Computed values

rhombohedral Ge₄SSeTe₂ (R3m), external pressure of 4.5 GPa; MS2 (remark: doubtful: the gap is so narrow that the bands may be crossed or inverted); calculated smallest direct gap 0.110 eV
hexagonal lutetium zinc carbide Lu₂ZnC (P6₃/mmc); PET-OMat-S (machine-learned potential); energy of formation -0.3 eV per atom
CaF2-type PtGa₂, +2% strain applied along the [001] axis; TPSS; volume 18 Å³ per atom [experiment: unstrained PtGa2 (Fm-3m): volume = 17.21 Å³/atom (diffraction)]
triclinic Al₄Te₄BrClI₂ (P1); GW (G0W0@PBEsol); calculated band gap 3.1 eV
rhombohedral Nb₂Cr₃Co intermetallic (R3̄m); HSE06 hybrid DFT; density of states within about 0.2 eV of the Fermi level 0.680 states/eV per atom; shear modulus (Hill average) 65.35 GPa; Young's modulus (Hill average) 180.6 GPa; elastic constant C11 363.0 GPa; elastic constant C12 239.9 GPa; elastic constant C13 152.5 GPa
tetragonal Zn₂SeTe (P4̄m2), +1.5% [001] uniaxial strain, lateral dimensions fixed; HSE03; calculated smallest direct gap 1.700 eV [experiment: unstrained ZnSe0.5Te0.5 (alloy, F-43m): band gap = 2.3 eV]
tetragonal silver arsenide Ag₂As (P4/nmm); DFT (PBEsol); volume 18 Å³ per atom
BeTe (F-43m); DFT (PBEsol); mean electronic relative permittivity 7.540; long-wavelength refractive index (mean over directions) 2.746; birefringence (extraordinary less ordinary index) 0.000 [experiment: electronic permittivity = 6.9, refractive index = 2.65 (at 589 nm)]